{"formula": "triclinic VMoB2", "sg": "P-1", "xc": "DFT (r2SCAN)", "volume [Å^3/atom]": 10}
{"formula": "orthorhombic magnesium silicon nitride", "xc": "hybrid DFT (HSE06)", "volume [Å^3/atom]": 11}
{"formula": "tetragonal La6FeCoSn2", "sg": "I4mm", "case": "uniaxial strain ε = -1% along [100]", "xc": "SevenNet-l3i5 (machine-learned potential)", "remark": "doubtful", "volume [Å^3/atom]": 31}
{"formula": "hexagonal ZnMoN2", "sg": "P63mc", "xc": "PET-OMAD-S (machine-learned potential)", "volume [Å^3/atom]": 10}
{"formula": "UPtIn", "sg": "P-62m", "case": "+3% biaxial strain in the (10-10) plane", "xc": "DFT (PBEsol)", "volume [Å^3/atom]": 21}
{"formula": "orthorhombic VW3", "sg": "Immm", "case": "(010)-plane biaxial strain: -0.8%", "xc": "SevenNet-l3i5 (machine-learned potential)", "volume [Å^3/atom]": 15}
{"formula": "CdZn2STe2", "sg": "C222", "case": "-2% biaxial strain in the (001) plane", "xc": "hybrid DFT (HSE06)", "volume [Å^3/atom]": 24}
{"formula": "tetragonal Ta4HfW5", "sg": "P4/mmm", "xc": "mBEEF", "volume [Å^3/atom]": 16}
{"formula": "Cu2In", "sg": "C2/m", "xc": "DFT (PBEsol)", "volume [Å^3/atom]": 15}
{"formula": "La2Y2In2O", "sg": "I4/mmm", "xc": "SG4", "volume [Å^3/atom]": 26}
{"formula": "BaCa2Ag3O6", "sg": "C2/m", "xc": "DFT (PBEsol)", "volume [Å^3/atom]": 14}
{"formula": "trigonal CsHgTlCl6", "sg": "P312", "case": "uniaxial strain ε = +2% along [11-20]", "xc": "DFT (r2SCAN)", "volume [Å^3/atom]": 35}
{"formula": "monoclinic TiMo4", "sg": "C2/m", "case": "(010)-plane biaxial strain: +1%", "xc": "EAM (force field)", "volume [Å^3/atom]": 16}
{"formula": "orthorhombic ordered HgGe0.5Si0.5As2", "sg": "Fmm2", "xc": "DFT (PBEsol)", "volume [Å^3/atom]": 25}
{"formula": "tetragonal ordered InP0.2Sb0.8", "sg": "I-4", "case": "pressure: 3 GPa", "xc": "DFT (r2SCAN)", "volume [Å^3/atom]": 31}
{"formula": "CBr2Se4", "sg": "Pna21", "xc": "HSE06+D3", "volume [Å^3/atom]": 29, "observed": "volume 26.82 Å³/atom (diffraction)"}
{"formula": "monoclinic Pb3SnSeSTe2", "sg": "Pm", "case": "Pm configuration, 40% heteroatomic pairs", "xc": "SevenNet-0 (machine-learned potential)", "volume [Å^3/atom]": 31}
{"formula": "rhombohedral cadmium metagermanate", "sg": "R-3c", "case": "pressure: 20 GPa", "xc": "DFT (LDA)", "volume [Å^3/atom]": 9, "observed": "CdGeO3 (C2/c) at ambient pressure: volume 12.98 Å³/atom (diffraction)"}
{"formula": "triclinic C9H11NO3", "sg": "P1", "case": "pressure: 1 GPa", "xc": "HSE06+D3(BJ)", "volume [Å^3/atom]": 9, "observed": "C9H11NO3 (P1) at ambient pressure: volume 9.32 Å³/atom (173 K, diffraction)"}
{"formula": "RuCo3NiAg3", "sg": "P1", "case": "P1 order with 43% unlike pairs", "xc": "DFT (PBEsol)", "volume [Å^3/atom]": 13}
{"formula": "Sn2GeSi5", "sg": "Cmm2", "xc": "DFT (r2SCAN)", "volume [Å^3/atom]": 24}
{"formula": "rock salt neptunium bismuthide", "xc": "MS-PBEl", "volume [Å^3/atom]": 32}
{"formula": "tetragonal Rb2ZnCl2Br2", "sg": "I4/mmm", "xc": "DFT (r2SCAN)", "volume [Å^3/atom]": 30}
{"formula": "trigonal Mg3Cu2Zn2P4", "sg": "P-3m1", "case": "uniaxial strain ε = -0.8% along [11-20]", "xc": "DFT (r2SCAN)", "volume [Å^3/atom]": 16}
{"formula": "monoclinic cobalt diselenide", "sg": "C2/m", "xc": "DFT (r2SCAN)", "volume [Å^3/atom]": 17, "observed": "CoSe2 (Pa-3): volume 16.76 Å³/atom (diffraction)"}
{"formula": "orthorhombic Ti2VSi3", "sg": "Amm2", "case": "(010)-plane biaxial strain: -1%", "xc": "DFT (r2SCAN)", "volume [Å^3/atom]": 14}
{"formula": "rhombohedral Co5Pd3", "sg": "R3m", "case": "pressure: 2.5 GPa", "xc": "PET-OMat-S (machine-learned potential)", "volume [Å^3/atom]": 13}
{"formula": "monoclinic SnBiS", "sg": "C2/m", "case": "pressure: 3 GPa", "xc": "rev-vdW-DF2", "volume [Å^3/atom]": 28}
{"formula": "monoclinic K2Li2HfSe4", "sg": "C2/m", "xc": "DFT (PBEsol)", "volume [Å^3/atom]": 24}
{"formula": "triclinic C2INO", "sg": "P-1", "xc": "rev-vdW-DF2", "volume [Å^3/atom]": 21}
{"formula": "alpha-tantalum hemicarbide", "case": "(10-10)-plane biaxial strain: -3%", "xc": "DFT (r2SCAN)", "volume [Å^3/atom]": 13, "observed": "unstrained Ta2C (P-3m1): volume 13.77 Å³/atom (293 K, diffraction)"}
{"formula": "ZrTi5Ga2O2", "sg": "Amm2", "xc": "r2SCAN+D3(BJ)-ATM", "volume [Å^3/atom]": 14}